First-principles data

## Mo2 Ta1 W3 (Amm2, orthorhombic)
EAM (force field) results
mean atomic volume: 16 Å^3/atom

## tetragonal TlSe (I4/mcm)
PET-OMat-S (machine-learned potential) results
mean atomic volume: 30 Å^3/atom
experiment: volume 28.02 Å³/atom (diffraction)